Computed values

[DFT-LDA] tetragonal strontium pernitride (No. 139) (remark: without LO-TO splitting): highest zone-center phonon frequency = 1542 cm⁻¹
[r²SCAN+D3(BJ)] monoclinic W₃MoS₄Te₄ (No. 6), +2% [010] uniaxial strain: density of states within about 0.4 eV of the Fermi level = 0.268 states/eV per atom, energy relative to the unstrained cell = 3.718 meV/atom, uniaxial stress, positive in tension = 2.556 GPa
[GGA-PBE] tetragonal CsKAgInCl₆ (No. 129) (remark: doubtful: it includes the strain energy of another functional's geometry): formation energy = -1.47 eV per atom
[GGA-PBEsol] orthorhombic TiWO₅ (No. 26): lattice constant a = 3.449 Å, lattice constant b = 5.450 Å, lattice constant c = 11.92 Å, density = 4.620 g/cm³, mean distance to the nearest neighbour = 1.810 Å
[GGA-PBEsol] ThCr2Si2-type LaCo₂P₂ (No. 139), +3% (110) biaxial strain: lattice constant a = 3.692 Å, lattice constant c = 11.72 Å, density = 6.636 g/cm³, mean distance to the nearest neighbour = 2.375 Å, shortest distance from P to its first shell of neighbours = 2.199 Å, longest distance from P to its first shell of neighbours = 2.199 Å [lab value: unstrained LaCo2P2 (I4/mmm): a = 3.815, c = 11.04 Å]
[GW (G0W0@PBE)] trigonal ordered MoSe₀.₅Te₁.₅ (No. 156), +1% (0001) biaxial strain: calculated band gap = 0.84 eV
[AM05] CuO (P63mc), at 2.5 GPa: density of states within about 0.2 eV of the Fermi level = 1.069 states/eV per atom, mean Fermi velocity = 2.376 10⁵ m/s, enthalpy relative to the P63/mmc structure = -155.0 meV/atom
[GGA-PBEsol] orthorhombic ZrGe₂O₆ (No. 21) (remark: doubtful): hole mass (harmonic mean over directions) = 2.857 m_e
[HSE06@PBE] tetragonal ordered In₀.₅Al₀.₅P (No. 115), +0.8% [001] uniaxial strain: calculated smallest direct gap = 2.513 eV [lab value: In0.5Al0.5P (zincblende random alloy, F-43m): smallest direct gap 2.6 eV (film, low-temperature optical absorption)]
[GGA-PBEsol] orthorhombic Mo₂RuCuAl₈ (No. 25), +2% (001) biaxial strain: volume = 18.1 Å³ per atom
[r²SCAN] tetragonal AgCuSn (No. 107), at 4 GPa: change in volume = -3.964 %
[rigid-ion Morse (force field)] monoclinic titanium orthosilicate (No. 5): volume = 20.0 Å³ per atom
[PET-MAD-S 1.6 (machine-learned potential)] orthorhombic AgSi₄ (No. 69): volume = 17.9 Å³ per atom
[PET-OMat-S (machine-learned potential)] GaB3P4 (Amm2), Ima2 order: formation energy = -0.20 eV per atom
[GGA-PBEsol] orthorhombic CoNiGeSi (No. 26), +0.75% [010] uniaxial strain: volume = 12.3 Å³ per atom
[PBE+U] orthorhombic GdCu₃In₃ (No. 59): lattice constant a = 4.356 Å, lattice constant b = 7.323 Å, lattice constant c = 8.719 Å
[AM05] tetragonal KYTi₂O₆ (No. 123), at 6 GPa: hole mass (harmonic mean over directions) = 1.377 m_e
[GGA-PBEsol] PtGe2 (Pnnm), -2% biaxial strain in the (001) plane: density of states within about 0.2 eV of the Fermi level = 0.393 states/eV per atom, energy relative to the unstrained cell = 10.62 meV/atom, mean in-plane stress, positive in tension = -4.501 GPa
[GGA-PBEsol] AlGa3N4 (P3m1), -0.75% uniaxial strain along [11-20]: volume = 11.1 Å³ per atom
[PET-MAD-S 1.6 (machine-learned potential)] orthorhombic NbAlB₄ (No. 47), -1.2% (100) biaxial strain: energy relative to the unstrained cell = 4.315 meV/atom, mean in-plane stress, positive in tension = -6.457 GPa
[GGA-PBE] orthorhombic HfSnO₄ (No. 65): lowest optical phonon at the zone centre (negative if imaginary) = 117.2 cm⁻¹, mean electronic relative permittivity = 4.526, long-wavelength refractive index (mean over directions) = 2.127
[DFT-LDA] hexagonal carbon dioxide (No. 180), at 6 GPa (remark: doubtful): hole mass (harmonic mean over directions) = 1.554 m_e
[GLLB-SC] Na3AlP2 (C2/c) (remark: doubtful): hole mass (harmonic mean over directions) = 1.034 m_e
[r²SCAN] tetragonal Th₂Ag (No. 140), lattice parameters set to Th₂Cu values: mean distance to the nearest neighbour = 3.030 Å, mean distance from the Ag site to its 10 nearest neighbours = 3.065 Å
[r²SCAN] rhombohedral CoNi₂Cu₂ (No. 166): net magnetic moment = 0.62 μB per atom
[PET-OMat-S (machine-learned potential)] hexagonal FeTaN₂ (No. 187): bulk modulus = 262 GPa
[PET-OMat-S (machine-learned potential)] L12 Pt3Sn (Pm-3m): formation energy = -0.38 eV per atom [lab value: formation enthalpy -200 kJ/mol (give or take 0.022, at 298 K, by direct calorimetry)]
[GGA-PBE] Zr2SSe3, sheet (remark: doubtful): hole mass (harmonic mean over directions) = 1.452 m_e
[MACE-MPA-0 (machine-learned potential)] NaPb3 (Pm-3m): longitudinal speed of sound in a polycrystal = 2.352 km/s, transverse speed of sound in a polycrystal = 1.163 km/s, elastic Debye temperature = 125.3 K
[PBE+U] EuFe6Sn6 (Cmcm): volume = 17.9 Å³ per atom
[r²SCAN] LaCr7O12 (C2/m): largest spin moment on one atom = 3.110 μB
[GGA-PBEsol] trigonal Sn₃C (No. 164): calculated band gap = 0.00 eV